{"formula": "cadmium tetraphosphide", "sg": "P4₁2₁2", "xc": "r²SCAN+rVV10", "bulk modulus K [GPa]": 69}
{"formula": "triclinic silver dimolybdate", "xc": "r²SCAN", "mean atomic volume [Å3/atom]": 13.7, "experiment": "volume = 13.36 Å³/atom (diffraction)"}
{"formula": "BaCaO₂", "sg": "Pnma", "xc": "r²SCAN", "D_calc [g/cm^3]": 4.94, "signed distance to the hull of all other phases (positive above) [meV per atom]": 59, "cohesive energy E_c [eV per atom]": 5.38}
{"formula": "SrTe₂", "sg": "I4/mcm", "xc": "r²SCAN", "total magnetic moment per atom [Bohr magnetons per atom]": 0.00}
{"formula": "Cr₃O₈Zn₃", "sg": "R3̄m", "xc": "r²SCAN+U", "E_form [eV per atom]": -2.05}
{"formula": "GdMgSn", "sg": "I4/mmm", "xc": "r²SCAN", "calculated band gap E_g [eV]": 0.00}
{"formula": "Dy₄IrNi₃", "sg": "Pmm2", "xc": "r²SCAN", "intrinsic resistivity at 300 K [μΩ cm]": 34.2}
{"formula": "antiperovskite Er3TlC", "sg": "Pm-3m", "xc": "Meep, on r²SCAN", "365 nm extinction ratio as a wire-grid polarizer [dB]": 30.6, "wire-grid polarizer transmittance at 365 nm [%]": 66}
{"formula": "Sr3UN4", "sg": "Fmm2", "case": "(111) surface", "xc": "r²SCAN", "surface energy γ [J m⁻²]": 0.87}
{"formula": "CaCuGe₂O₆", "sg": "C2/c", "xc": "derived from displacements and Berry phases for the dielectric response (r²SCAN+U)", "frequency of the softest polar mode [cm⁻¹]": 120}
{"formula": "Zr5Sb3S", "sg": "P63/mcm", "xc": "Eliashberg theory (on r²SCAN's linear response, with PBEsol's spin-orbit correction)", "γ (r2SCAN, with SOC correction if any) [mJ/(mol K²)]": 14.87, "r2SCAN superconducting critical temperature from the anisotropic Eliashberg equations with any spin–orbit coupling (SOC) correction applied [K]": 1.3, "dimensionless e-ph coupling constant": 0.51, "isotropic Eliashberg T_c [K]": 1.2, "clean-limit London penetration depth (r2SCAN, with any spin-orbit correction) [nm]": 89, "r2SCAN superconducting coherence length in the clean limit, including any spin-orbit correction [nm]": 268}
{"formula": "BeCu₄Lu", "sg": "P6̄m2", "xc": "r²SCAN", "bulk modulus K [GPa]": 126}
{"formula": "HfN₂Ti", "sg": "P4/mmm", "xc": "the bands' velocities (r²SCAN, with PBEsol's spin-orbit correction)", "Drude plasma energy at the r2SCAN level, with any correction for the spin-orbit interaction [eV]": 7.85}
{"formula": "CuPS(111) slab", "sg": "Pnma", "xc": "r²SCAN+rVV10", "surface energy γ [J m⁻²]": 0.76}
{"formula": "Pt₄TiZn₃(221) slab", "sg": "Pmma", "xc": "r²SCAN", "surface energy γ [J m⁻²]": 1.73}
{"formula": "PbTaS2", "sg": "P63/mmc", "xc": "r²SCAN, from the Fermi surface", "⟨ω_p⟩ [eV]": 4.47}
{"formula": "Ni₄Si₇Ti₄(312) slab", "sg": "I4/mmm", "case": "spin-restricted", "xc": "r²SCAN", "workfunction [eV]": 4.47}
{"formula": "Pb3SnTe4", "sg": "R-3m", "xc": "HSE06", "calculated smallest direct band-gap energy E_g,dir [eV]": 0.89}
{"formula": "rock-salt LiBr", "sg": "Fm-3m", "xc": "r²SCAN+rVV10", "max. AOFM for longitudinal acoustic waves [10⁻¹⁵ s³/kg]": 4.95, "Brillouin figure (n⁷p²/ρv)_max [10⁻⁹ m² s/kg]": 133.7, "orientation-averaged dn/dp [10⁻³ per GPa]": 14.95, "largest stress-optical coefficient [per TPa]": 5.00}
{"formula": "Bi₃CuZr₅", "sg": "P6₃/mcm", "xc": "r²SCAN+rVV10", "E_form [eV per atom]": -0.51}
{"formula": "copper molybdate-III", "xc": "Boltzmann equation in r²SCAN+U", "remark": "without scattering by spins", "ratio of κ_ph along the most conductive direction to that along the least conductive (300 K, Boltzmann equation, r²SCAN+U)": 3.66, "κ_lat along the lowest-conductivity axis (T = 300 K, BTE, r²SCAN+U) [W m⁻¹ K⁻¹]": 2.26, "orientation-averaged phonon thermal conductivity at T = 300 K from r²SCAN+U Boltzmann transport calculations [W m⁻¹ K⁻¹]": 5.76}
{"formula": "CdCu₄S₈Sn₂Zn(112) slab", "sg": "P4̄2m", "xc": "r²SCAN", "remark": "may be polar", "surface energy γ [J m⁻²]": 0.51}
{"formula": "ScTe₈Zr₄(011̄2) slab", "sg": "R3̄m", "xc": "r²SCAN", "surface energy γ [J m⁻²]": 0.38}
{"formula": "Cr₂O₉Sc₄", "sg": "P3̄c1", "xc": "r²SCAN+U", "maximum local moment m_max [Bohr magnetons]": 2.43, "saturation magnetization [T]": 0.00, "magnetic energy difference ΔE = E_other − E_FM (lowest-energy other order) [meV per magnetic atom]": -12.1}
{"formula": "YIr2Ga2", "sg": "P4/nmm", "xc": "a learned potential, harmonic, on a structure that the potential relaxed and DFT didn't", "minimum optical mode frequency at Γ from a machine-learning force field (MLFF, imaginary modes negative) [cm⁻¹]": 31, "highest Γ-point phonon frequency without LO-TO splitting (machine-learning potential) [cm⁻¹]": 275, "minimum phonon frequency over cell-doubling q-points with a machine-learned interatomic potential (negative values denote imaginary frequencies) [cm⁻¹]": 15, "imaginary soft-mode frequency from an ML potential (most negative value, 0 if none) [cm⁻¹]": 0, "maximum phonon frequency (machine-learning potential) [cm⁻¹]": 282, "⟨ω_ph⟩ (ML potential) [cm⁻¹]": 146}
{"formula": "SnY₃", "sg": "P4₂/n", "xc": "r²SCAN", "E_form [eV per atom]": -0.53}
{"formula": "Bi₂GeS₄", "sg": "R3̄m", "xc": "HSE06+D3", "calculated smallest direct band-gap energy E_g,dir [eV]": 1.04, "D_calc [g/cm^3]": 6.35, "signed distance to the hull of all other phases (positive above) [meV per atom]": 75}
{"formula": "Ge₃Ni₂Y₃", "sg": "Cmcm", "xc": "r²SCAN", "D_calc [g/cm^3]": 6.58, "signed distance to the hull of all other phases (positive above) [meV per atom]": -8, "cohesive energy E_c [eV per atom]": 5.04, "DOS at the Fermi level [per eV per atom]": 0.30}
{"formula": "Al₃Hf₅N(202̄1) slab", "sg": "P6₃/mcm", "xc": "r²SCAN", "surface energy γ [J m⁻²]": 2.17}
{"formula": "C₇Mo₂Sc₅", "sg": "Immm", "xc": "r²SCAN", "mean atomic volume [Å3/atom]": 11.6}
{"formula": "IrNiSi", "sg": "Pnma", "xc": "r²SCAN", "r2SCAN electron-phonon resistivity at 300 K in the lowest-resistivity direction [μΩ cm]": 43.49, "ratio of the largest to the smallest principal resistivity calculated with r2SCAN": 1.48, "phonon-limited resistivity at 77 K from the Ziman formula (r2SCAN) [μΩ cm]": 7.83, "temperature coefficient of the phonon-limited resistivity at 300 K in r2SCAN [% per K]": 0.368, "Drude mean free time of electrons at 300 K from the r2SCAN functional [fs]": 13.2, "intraband plasma energy at the r2SCAN level [eV]": 2.73}
{"formula": "As₄GeSr₄", "sg": "P4̄3n", "xc": "r²SCAN+rVV10", "shear elastic modulus [GPa]": 30, "Young's modulus [GPa]": 74}